Simulation summary

Ag2InGaTe4 in Fmm2; PBEsol+D3(BJ); calculated bandgap 0.00 eV; vs measured: AgGa0.5In0.5Te2 (alloy, I-42d): band gap = 1.14 eV (film, optical absorption)